DFT results

AgReO4 [I41/a] (+3.6% biaxial strain in the (100) plane, other dimensions held) was studied in DFT-r2SCAN, where its effective mass of electrons equals 1.13 m₀.
B4Fe3Mn [#6] ((001) plane strained biaxially by +1%) was studied in DFT-PBEsol, where its mean density of states in a window of roughly ±0.2 eV centred on E_F equals 0.614 states/eV per atom, its spin polarization near E_F equals -68.55 %, its maximum spin magnetic moment on a single atom equals 1.587 Bohr magnetons, its E(ε) − E(0) equals 2.238 meV/atom and its average in-plane normal stress (+ tensile, − compressive) equals 4.671 GPa.
Ru4TaTi2W [#123] was studied in DFT-r2SCAN, where its mean atomic volume equals 14.9 A^3/atom.
Within PW91, a 2D sheet of platinic oxide (PtO2) (-0.8% in-plane biaxial strain) is found to have a CBM depth below vacuum of 5.51 eV.
Heusler Co2FeIn (ε_biax = +3% in the (001) plane, all other strains zero) was studied in DFT-PBE, where its net magnetization equals 1.33 μ_B/atom.
Within DFT (LDA), AlO4ScZn [#160] ((0001) plane strained biaxially by -1.5%) is found to have an E(ε) − E(0) of 5.446 meV/atom and an average in-plane normal stress (+ tensile, − compressive) of -5.395 GPa.
Within DFT (LDA), bcc elemental sodium is found to have a mean atomic volume of 33.2 A^3/atom. As measured, Na (Im-3m) has a volume of 37.98 Å³/atom (78 K, diffraction).
Within PET-OMat-S (machine-learned potential), ZrMoMn2Ru4 [R-3m] is found to have a formation enthalpy of -0.10 eV atom⁻¹.
ordered Zr0.5Ti4.5Ge3 [#38] was studied in DFT-PBE, where its mean atomic volume equals 16.6 A^3/atom.
Within DFT-PBE, ordered W0.75Mo0.25O3 [#25] (+2.4% [010] uniaxial strain, lateral dimensions fixed) (remark: doubtful) is found to have a m_h* (harmonic average over directions) of 1.727 m₀ and an E(ε) − E(0) of 7.614 meV/atom.
C4Pb3Si5 [#156] was studied in DFT-PBEsol, where its mean density of states in a window of roughly ±0.4 eV centred on E_F equals 0.201 states/eV per atom.
orthorhombic strontium zirconium trioxide [#62] (+1.5% [010] uniaxial strain, lateral dimensions fixed) was studied in DFT-PBEsol (remark: doubtful), where its m_h* (harmonic average over directions) equals 4.920 m₀.